Simulation summary

According to PBE, Si3Ge2Sn in P3m1 (-2% uniaxial strain along [1-100]) has a near-Fermi-level density of states (DOS, window half-width ≈ 0.2 eV) of 0.089 states/eV per atom, an elastic strain energy of 3.119 meV/atom and a uniaxial stress (+ tensile, − compressive) of -1.907 GPa.

At the r2SCAN+D3(BJ) level, covellite copper(II) sulphide in P6_3/mmc shows an average volume per atom of 16.4 Å^3/atom. In experiments on it, the volume is 16.97 Å³/atom (diffraction).

At the PBEsol level, InGaN2 in P3m1 (on the lattice of InAlN2) shows a computed direct band gap of 0.420 eV. Experiment gives In0.5Ga0.5N (alloy, wurtzite, P63mc) a band gap of 1.75 eV (film, 295 K, optical absorption).

According to PET-OMAD-S (machine-learned potential), ordered In0.5Al0.5P0.5As0.5 in Pmm2 (+1% uniaxial strain along [001]) has an elastic strain energy of 0.421 meV/atom and a uniaxial stress (+ tensile, − compressive) of 0.577 GPa.

According to PBEsol, ordered Hf0.5Zr0.5O2 in P-4m2 (at 4 GPa) has an average volume per atom of 10.7 Å^3/atom.

According to CHGNet 0.3.0 (machine-learned potential), C15 CaAl2 has a wavenumber of the lowest-lying optical phonon at the Brillouin zone centre (negative if imaginary) of 107.5 cm^-1.

At the PBEsol level, VSi2 (vanadium disilicide) in I4/mmm shows an average volume per atom of 12.5 Å^3/atom. Experiment gives VSi2 (P6422) a volume of 12.82 Å³/atom (diffraction).

At the PBE level, GeSn2N4 in I-42d shows an enthalpy of formation of 0.27 eV per atom.

According to PBE, SrPbTi2O6 in I-42m (+1.5% biaxial strain in the (110) plane) has an elastic strain energy of 4.996 meV/atom and a direction-averaged in-plane stress σip (positive for tension) of 4.472 GPa.

According to PBEsol, InScO3 in C2/m has a hole effective mass (harmonic mean over directions) of 2.696 m0.

According to r2SCAN, Zr3CN2 in C2/m has an enthalpy of formation of -1.73 eV per atom.

At the rev-vdW-DF2 level, B2NAs in P3m1 (at 2 GPa) shows a near-Fermi-level density of states (DOS, window half-width ≈ 0.4 eV) of 0.162 states/eV per atom.